Computed values

Mn$_3$O$_4$ (No. 227) by CHGNet 0.3.0 (machine-learned potential) => volume 11.8 Å³/atom [experimental value: Mn3O4 (I41/amd): volume = 11.21 Å³/atom (diffraction)]